Resistivity at 300 K: calculated and measured

### body-centered cubic Nb
| source | value | notes |
|---|---|---|
| GGA-PBEsol | 16.31 μΩ cm | calculated |
| r²SCAN | 19.21 μΩ cm | calculated |
| lab | 13 μΩ cm | 291 K |
| lab | 12.5 μΩ cm | bcc, 273 K |
| lab | 14.6 μΩ cm | bcc |
| lab | 15.2 μΩ cm | bcc, 293 K |

### NaAlSi (P4/nmm)
| source | value | notes |
|---|---|---|
| r²SCAN | 139.7 μΩ cm | calculated |
| lab | 19700 μΩ cm | tetragonal anti-PbFCl type, along c, 300 K, electrical transport |
| lab | 1660 μΩ cm | tetragonal anti-PbFCl type, in the basal plane, 300 K, electrical transport |
| lab | 900 μΩ cm | anti-PbFCl type, tetragonal, single crystal, in the basal plane, 300 K, four-terminal resistivity |

### C40 TaSi2 (P6222)
| source | value | notes |
|---|---|---|
| PBEsol+SOC | 33 μΩ cm | calculated |
| r²SCAN | 29 μΩ cm | calculated |
| lab | 38 μΩ cm | CrSi2 type |
| lab | 46.1 μΩ cm | 293 K |
| lab | 45.5 μΩ cm | 298 K |
| lab | 46 μΩ cm | - |

### cubic ZrB
| source | value | notes |
|---|---|---|
| GGA-PBEsol | 9.872 μΩ cm | calculated |
| r²SCAN | 11.05 μΩ cm | calculated |
| lab | 30 μΩ cm | fcc |

### KCu4Se3 (P4/mmm)
| source | value | notes |
|---|---|---|
| r²SCAN | 82 μΩ cm | calculated |
| GGA-PBEsol | 77.05 μΩ cm | calculated |
| lab | 180 μΩ cm | single crystal, 300 K, dc four-probe |

### Ir3Ge7-type Mo3Sb7
| source | value | notes |
|---|---|---|
| PBEsol+SOC | 250 μΩ cm | calculated |
| r²SCAN | 250 μΩ cm | calculated |
| lab | 160 μΩ cm | cubic Ir3Ge7-type, 295 K, electrical transport |

### AlB2-type MnB2 (P6/mmm)
| source | value | notes |
|---|---|---|
| phonons alone in PBEsol, with the spins held in order, at 300 K | 27.09 μΩ cm | calculated |
| GGA-PBEsol | 27 μΩ cm | calculated |
| lab | 71 μΩ cm | 293 K |

### khatyrkite (CuAl2)
| source | value | notes |
|---|---|---|
| phonons alone in r²SCAN, at 300 K | 5.58 μΩ cm | calculated |
| GGA-PBEsol | 5.093 μΩ cm | calculated |
| r²SCAN | 5.58 μΩ cm | calculated |
| lab | 6.5 μΩ cm | 295 K |

### L12 UIr3
| source | value | notes |
|---|---|---|
| r²SCAN | 30.06 μΩ cm | calculated |
| lab | 34 μΩ cm | polycrystal, rho(300 K) minus residual resistivity |

### V3B2 (P4/mbm)
| source | value | notes |
|---|---|---|
| GGA-PBEsol | 9.122 μΩ cm | calculated |
| phonons alone in r²SCAN, at 300 K | 9.7 μΩ cm | calculated |
| r²SCAN | 9.723 μΩ cm | calculated |
| lab | 19 μΩ cm | - |

### Pd5B2 (C2/c)
| source | value | notes |
|---|---|---|
| r²SCAN | 19.2 μΩ cm | calculated |
| lab | 26 μΩ cm | 293 K |

### La3S4 (I-43d)
| source | value | notes |
|---|---|---|
| r²SCAN | 359.6 μΩ cm | calculated |
| GGA-PBEsol | 238.3 μΩ cm | calculated |
| phonons alone in r²SCAN, at 300 K | 356.6 μΩ cm | calculated |
| lab | 350 μΩ cm | cubic, 300 K |